| Compound | Symmetry | System | expt. | Method | Remark | Electron effective mass m* [m_0] |
|---|---|---|---|---|---|---|
| trigonal Bi2Te2ClI | P3m1 | - | - | optB88-vdW | - | 0.23 |
| rhombohedral TiLi8O6 | R-3 | - | - | DFT (PBEsol) | doubtful | 3.68 |
| monoclinic AlScGaInO6 | Cm | +1.2% biaxial strain in the (001) plane | - | DFT (r2SCAN) | - | 0.36 |
| monoclinic ordered SrI0.25Cl1.75 | Pm | - | - | DFT (LDA) | - | 0.56 |
| orthorhombic ordered Sn0.5Si0.5O2 | Pmn21 | -0.5% biaxial strain in the (001) plane | - | PBE+D3 | - | 0.28 |
| TaVO5 | P21/m | -3% uniaxial strain along [100] | - | DFT (r2SCAN) | doubtful | 3.57 |
| rhombohedral AlInO3 | R32 | -2.4% biaxial strain in the (10-10) plane | - | DFT (PBE) | - | 0.26 |
| tetragonal MgTiO3 (magnesium titanate) | P4mm | - | - | mBJ | doubtful | 1.42 |
| rhombohedral SnMg2SiO6 | R3 | -1.5% uniaxial strain along [0001] | - | DFT (LDA) | - | 0.39 |
| trigonal ordered Sc0.5Ga0.5N | P3m1 | +4.5% biaxial strain in the (11-20) plane, other dimensions held | - | DFT (PBEsol) | - | 0.19 |
| K2RbBiCl6 | Fm-3m | at 4.5 GPa | - | DFT (LDA) | - | 0.51 |
| cubic strontium titanate | Pm-3m | on the lattice of BaTiO3 | SrTiO3 (Pm-3m): electron mass = 1.3 m_e (density-of-states, degenerate n-type, Schottky barrier tunnelling) | PBE+U | - | 0.71 |
| Sc3InN4 | P21/m | - | - | DFT (r2SCAN) | - | 0.46 |
| W2Mo2Se5Te3 | P3m1 | +2.4% shear strain between [11-20] and [1-100] | - | PBE+D3(BJ) | doubtful: the gap is so narrow that the bands may be inverted | 0.66 |
| tetragonal Ga6ZnSiN8 | P-42m | +3.6% shear strain between [110] and [001] | - | AM05 | - | 0.19 |
| monoclinic PbMnS2 | C2/m | - | - | DFT (LDA) | doubtful | 0.31 |
| cubic MoNiCa2O6 | Fm-3m | - | - | DFT (PBEsol) | doubtful | 0.55 |
| TiF2Cl2 | Cmmm | +1% biaxial strain in the (010) plane | - | rev-vdW-DF2 | doubtful | 1.52 |
| Ga3AlAs4 | P3m1 | - | - | PBEsol+D3 | - | 0.06 |
| orthorhombic Hf2SnSiO8 | Cmm2 | - | - | DFT (PBEsol) | - | 0.46 |
| α-gallium oxide | - | -0.5% biaxial strain in the (0001) plane | Ga2O3 (alpha (corundum, rhombohedral), R-3c): electron mass = 0.297 m_e (film, in the basal plane, infrared ellipsometry) | DFT (PBE) | - | 0.21 |
| GaCu2InO4 | P2/m | - | - | DFT (PBE) | - | 0.46 |
| monoclinic Al2InN3 | Cc | +1.5% biaxial strain in the (010) plane | - | DFT (PBEsol) | - | 0.22 |
| monoclinic Al2GaIn2P5 | Cm | - | - | DFT (PBEsol) | doubtful | 0.34 |